Cd4ZnSe4Te (No. 160) | PBE | volume: 30 Å³/atom
In3GaTe2Se2 (No. 22), +1% [001] uniaxial strain | PET-MAD-S 1.6 (machine-learned potential) | volume: 30 Å³/atom
NaLiGe2 (No. 44) | PET-MAD-S 1.6 (machine-learned potential) | volume: 27 Å³/atom
PdTe2 (Pa-3) | MACE-MPA-0 (machine-learned potential) | volume: 25 Å³/atom [lab value: PdTe2 (P-3m1): volume 23.90 Å³/atom (113 K, diffraction)]
AuAlTe2 (P3m1) | MACE-MPA-0 (machine-learned potential) | volume: 32 Å³/atom
Hf3CN2 (No. 139) | PBEsol | volume: 12 Å³/atom
Ba2SrTi3O9 (Amm2) | PBEsol | volume: 12 Å³/atom
EuCd2P2 (No. 164), at 6 gigapascals | PET-OMat-S (machine-learned potential) | volume: 21 Å³/atom
Ba2SrSeO6 (No. 148) | PET-MAD-S 1.6 (machine-learned potential) | volume: 15 Å³/atom
Se (selenium) (No. 152) | LDA | volume: 23 Å³/atom [lab value: volume 26.10 Å³/atom (diffraction)]
Sn4SSe7 (P3m1) | optB88-vdW | volume: 26 Å³/atom
SnSi7 (R3m), -1% biaxial strain in the (0001) plane | GFN1-xTB (tight binding) | volume: 23 Å³/atom
PbHgSeTe (No. 25) | PET-OMAD-S (machine-learned potential) | volume: 37 Å³/atom
DyCo6In6 (No. 191) | PBE | volume: 17 Å³/atom
defect chalcopyrite CdAl2Te4 (I-4) | SevenNet-l3i5 (machine-learned potential) | volume: 34 Å³/atom
Cd2ZnTe3 (No. 119), -1% (001) biaxial strain | PW91 | volume: 34 Å³/atom
Pt2Ga (No. 189) | LDA | volume: 14 Å³/atom [lab value: Pt2Ga (Pmma): volume 14.67 Å³/atom (diffraction)]
CoRu (P2/m) | PBEsol | volume: 12 Å³/atom
Mg2Zn3O5 (No. 160), -0.8% (0001) biaxial strain | PBE | volume: 12 Å³/atom
YSc6AlN8 (No. 25) | PBE | volume: 12 Å³/atom
PtOTe (No. 156) | PBE | volume: 17 Å³/atom
Tl2MnGeTe4 (I-42m), -2.4% biaxial strain in the (001) plane | SevenNet-0 (machine-learned potential) | volume: 32 Å³/atom [lab value: unstrained Tl2MnGeTe4 (I-42m): volume 30.70 Å³/atom (175 K, diffraction)]
Sn (Pm-3m) | GFN1-xTB (tight binding) | volume: 24 Å³/atom [lab value: Sn (I41/amd): volume 27.06 Å³/atom (298 K, diffraction)]
Sr2ZnN2 (No. 139), -1% (100) biaxial strain | PBEsol | volume: 18 Å³/atom [lab value: unstrained Sr2ZnN2 (I4/mmm): volume 19.24 Å³/atom (diffraction)]